With PET-MAD-S 1.6 (machine-learned potential), we obtain for trigonal Al-Cu compound Al₂Cu (space group P-3m1) (+0.5% uniaxial strain along [1-100]) a volume of 14 A^3/atom. As measured, unstrained Al2Cu (I4/mcm) has a volume of 14.96 Å³/atom (diffraction).